Simulation summary

MoSi₃C₄ (P1, no. 1) was studied in SCAN+rVV10, where its density of states within about 0.4 eV of the Fermi energy equals 0.296 states/eV per atom. Within HSE06 hybrid DFT, the (010) surface of scandium sesquiselenide (P2₁/m, no. 11) (film thickness 3.8 Å) is found to have an average nearest-neighbor distance ⟨dNN⟩ of 2.542 angstrom, a separation of the film's two opposite outermost atomic planes of 3.012 angstrom and a shortest interatomic distance of 2.485 angstrom. A neutral Pt-on-Pd antisite in Sc4Pt2PdAg (R-3m) (32-atom cell) was studied in GGA-PBEsol, where its density of states within about 0.4 eV of the Fermi energy equals 0.710 states/eV per atom. TaPt₂S₃Se₃ (P3m1, no. 156) was studied in v2-sregTM, where its density of states within about 0.4 eV of the Fermi energy equals 0.243 states/eV per atom. A neutral Ag-site vacancy in Ca₃Ag₂Zn (Cmmm, no. 65) (24-atom simulation cell) was studied in r2SCAN+D4, where its density of states within about 0.4 eV of the Fermi energy equals 0.689 states/eV per atom. cotunnite-type zirconium oxide (Pnma, no. 62) was studied in rMS-RPBEl, where its median optical transition energy equals 8.100 eV. A neutral I-site vacancy in PrBi₂O₄I (P4/mmm, no. 123) (supercell size: 32 atoms, reference: pure elements) was studied in PET-OMat-S (machine-learned potential), where its formation energy E_f equals 1.74 eV. Neutral antisite Fe on the Al sublattice (site 3 of 3) in FeIr₄Al₃ (P4/mmm, no. 123) (supercell size: 32 atoms, reference: pure elements) was studied in rVV10 (remark: doubtful: it includes the strain energy of another functional's geometry), where its formation energy E_f equals 1.84 eV. A P-for-O substitution (next to 2 Cu) in dicalcium cuprate (Immm, no. 71) (site fraction 1/15) was studied in DFT-LDA (remark: doubtful: it includes the strain energy of another functional's geometry), where its substitution energy E_sub equals 7.10 eV. Sr2Pd2Au2As2BiSb (Imma) was studied in GGA-PBEsol, where its E_f equals -0.61 eV atom⁻¹. Within r2SCAN meta-GGA, BaPtSn3 (I4mm) is found to have a lattice constant a of 4.930 angstrom and a c-axis length of 11.17 angstrom. Experimentally, it has a = 4.85 Å (single crystal, single-crystal X-ray diffraction). The (010) surface of cadmium(II) sulfide (Pmmn, no. 59) (film thickness 19.1 Å) was studied in DFT-LDA (remark: doubtful: it includes the strain energy of another functional's geometry), where its E_surf equals 0.35 J m-2. Within AM05, Zr₂Mo₃Si₄ (P2₁/c, no. 14) (remark: doubtful: it includes the strain energy of another functional's geometry) is found to have an E_f of -0.80 eV atom⁻¹. Hf substituting for Sc in Heusler ScCu2Ga (Fm-3m) (1 in 8) was studied in MACE-MPA-0 (machine-learned potential), where its substitution energy E_sub equals 0.31 eV. BeZnSi2As4 (C2) was studied in r2SCAN meta-GGA, where its V/N equals 20.2 A^3/atom. Within GGA-PBEsol, the (100) surface of Fe₅Co₄ (I4/mmm, no. 139) (film thickness 8.4 Å) is found to have a density of states within about 0.2 eV of the Fermi energy of 0.866 states/eV per atom, a spin polarization near EF of -52.41 % and a largest local spin magnetic moment μ_spin of 2.865 μB. Within r2SCAN meta-GGA, neutral interstitial F in clinopyroxene NaInGe₂O₆ (40-atom simulation cell) is found to have a total spin moment ms of the cell of 1 μB and a largest local spin magnetic moment μ_spin of 0.729 μB. Within HSE06 hybrid DFT, Mg₄PtCu (I422, no. 97) is found to have a density of states within about 0.2 eV of the Fermi energy of 0.387 states/eV per atom. ordered In₀.₅Al₀.₅P₀.₅Sb₀.₅ (P2₁/m, no. 11) was studied in DFT-LDA, where its density of states within about 0.2 eV of the Fermi energy equals 0.346 states/eV per atom. The (100) surface of NaMg2AlSe4 (I-42m) (12.6 Å film) was studied in SOGGA (remark: doubtful: it includes the strain energy of another functional's geometry), where its E_surf equals 0.60 J m-2. Within HISS+SOC, the (010) surface of Ag2HgGeS3Se (Cm) (7.9 Å film) is found to have a calculated Eg^dir of 2.909 eV. Within WC, the (001) surface of CsAlSe₂ (C2/c, no. 15) (film thickness 5.5 Å) is found to have an ionization potential of 4.74 eV. Within MACE-MPA-0 (machine-learned potential), a neutral Al vacancy in Ti6Al2N (Fm-3m) (36-atom cell, from the pure elements) is found to have a formation energy E_f of 3.36 eV. The (100) surface of Rh₃Pt₇ (C2/m, no. 12) (film thickness 13.7 Å) was studied in HSE06 hybrid DFT, where its calculated electronic band gap equals 0.00 eV. lithium iodide (Fm-3m, no. 225) was studied in GW (G0W0@r2SCAN), where its calculated Eg^dir equals 6.438 eV. Measurements on it find an optical gap of 5.94 eV (lowest exciton peak). Within r2SCAN meta-GGA, Ba₂Au₇Sn (P-4m2, no. 115) is found to have a density of states within about 0.4 eV of the Fermi energy of 0.336 states/eV per atom. Within HISS, the (110) surface of HfTiMoNi (F-43m, no. 216) (film thickness 6.6 Å) is found to have an electron work function of 4.42 eV. A P-for-Te substitution in nickel monotelluride (R3m, no. 160) (site fraction 1/15) was studied in r2SCAN meta-GGA, where its substitution energy E_sub equals 0.06 eV. Within DFT-LDA, a neutral Mg-site vacancy in ordered K₀.₅Na₀.₅MgP (P4mm, no. 99) (24-atom simulation cell) is found to have a calculated max. energy gap near EF of 1.289 eV and a calculated E_LUMO − E_HOMO of 0.000 eV. Neutral antisite As on the In sublattice (site 4 of 7) in In₇P₄As₃ (Cm, no. 8) (supercell size: 42 atoms, reference: pure elements) was studied in r2SCAN+D4 (remark: doubtful: it includes the strain energy of another functional's geometry), where its formation energy E_f equals 2.09 eV. An In-for-Ga substitution in Sc₄Pt₃Ga (R-3m, no. 166) (site fraction 1/4) was studied in GGA-PBEsol, where its substitution energy E_sub equals 0.48 eV. The (100) surface of ZrCuSiP (P4/nmm, no. 129) (film thickness 3.6 Å) was studied in r2SCAN meta-GGA, where its electron work function equals 4.75 eV.